Calculated properties

BaSe3 (space group P-42_1m, #113), +2.4% [100] uniaxial strain | PET-MAD-S 1.6 (machine-learned potential) | volume: 29 Å³/atom [experiment: unstrained BaSe3 (P-421m): volume = 28.15 Å³/atom (diffraction)]